We ran HISS+SOC on orthorhombic KTe in #55 and found that its computed band gap is 1.7 eV. We ran PET-OMat-S (machine-learned potential) on tetragonal ZnNi3Ag2 in #123 and found that its V/N is 13 Å³/atom. When cubic PtRhAs in #216 is calculated with vdW-DF3-opt1, the lowest optical-branch frequency at the BZ center (negative for an imaginary mode) is 160.5 cm^-1. When Hf2TiRu3Al6 in Imm2 is calculated with PBE0 (remark: doubtful), the computed band gap is 1.3 eV. In the lab, MgSe (Fm-3m) shows a formation enthalpy of -293 kJ/mol, or -1.52 eV/atom (powder, tabulated experimental enthalpy). We ran DFT-LDA on NiAs-type MgSe and found that its formation enthalpy is -1.3 eV per atom. We ran HSE on orthorhombic ordered Ti0.25Hf0.75B in #25 and found that its computed band gap is 0.0 eV. When Pd2PtSn in P4/mmm is calculated with HSE, the formation enthalpy is -0.6 eV per atom. When tetragonal BiMn2 in #129 is calculated with HSE (remark: not the ground state; doubtful), the lowest optical-branch frequency at the BZ center (negative for an imaginary mode) is 46.30 cm^-1. We ran PET-OMat-S (machine-learned potential) on orthorhombic GaMoO4 in #65 (remark: doubtful: it relaxed to a cell whose proportions differ from the given one's by over 8%) and found that its isotropic shear modulus μ (Hill approximation) is 96.53 GPa, its VRH-averaged elastic modulus E is 249.3 GPa, its Poisson's ratio from the Hill-averaged bulk and shear moduli is 0.292, its polycrystalline longitudinal elastic wave velocity v_l is 7.523 km/s, its polycrystalline transverse sound velocity is 4.080 km/s and its θ_D^el is 610.2 K. We ran HSE on cubic Tl2MoNaF6 in #225 (under biaxial strain of -1% in the (111) plane) and found that its net spin moment is 0.3 μB/atom. When trigonal Ti2Zr3VN6 in #164 is calculated with HSE12, the V/N is 10 Å³/atom. When tetragonal GeSi6C in #111 is calculated with MACE-MPA-0 (machine-learned potential), the formation enthalpy is 0.2 eV per atom. When tetragonal VCo2Si2 in #139 is calculated with MS2 (remark: doubtful: it includes the strain energy of another functional's geometry), the formation enthalpy is -0.2 eV per atom. We ran r²SCAN on rhombohedral ordered AlP0.4As0.4Sb0.2 in #160 and found that its m_h* (harmonic average over directions) is 0.295 m0. When hexagonal AuRbS in #187 is calculated with MACE-MPA-0 (machine-learned potential) (remark: without LO-TO splitting), the highest phonon wavenumber at q = 0 (without LO–TO splitting) is 94 cm^-1. When InGa5As5Sb in P3m1 is calculated with GFN1-xTB (tight binding), the isotropic shear modulus μ (Hill approximation) is 24.78 GPa, the VRH-averaged elastic modulus E is 65.14 GPa, the elastic constant C11 is 92.10 GPa, the elastic constant C12 is 44.44 GPa, the elastic constant C13 is 32.99 GPa and the elastic constant C33 is 122.6 GPa. When orthorhombic Cu3AsS4 (under biaxial strain of -0.5% in the (100) plane) is calculated with GGA-PBEsol, the average DOS within approximately ±0.4 eV of the Fermi level is 0.204 states/eV per atom, the strain energy is 0.419 meV/atom and the half-trace of the in-plane stress tensor (compression negative) is -0.766 GPa. We ran HISS on tetragonal ordered HfGeSe0.5S0.5 in #99 and found that its E_mix (ref. HfGeSe and HfGeS, both P4/nmm) is 13.24 meV/atom. We ran HSE on monoclinic Ru2SrS4O2 in #5 (under biaxial strain of +2% in the (001) plane) and found that its computed band gap is 0.0 eV. We ran HSE03 on AuRh3 in P-6m2 and found that its average DOS within approximately ±0.2 eV of the Fermi level is 1.327 states/eV per atom and its average Fermi velocity is 3.491 10⁵ m/s. When CsScCdI6 in P312 is calculated with DFT-LDA, the isotropic shear modulus μ (Hill approximation) is 4.09 GPa, the VRH-averaged elastic modulus E is 11.15 GPa, the elastic constant C11 is 24.32 GPa, the elastic constant C12 is 12.49 GPa and the elastic constant C13 is 12.09 GPa. When tetragonal La2P in #141 is calculated with GAM, the formation enthalpy is -0.6 eV per atom. When trigonal ordered Sn0.6Ge0.4S2 in #164 (same cell size and shape as Sn3Ge2Se10) is calculated with rVV10, the average nearest-neighbor distance is 2.652 Å and the mean first-shell distance ⟨R⟩ for the S site is 2.705 Å. We ran r²SCAN on hexagonal ZnTi6As2 in #189 and found that its cell length a is 6.884 Å, its cell parameter along the c axis is 3.518 Å, its density ρ is 5.778 g/cm³ and its average nearest-neighbor distance is 2.592 Å.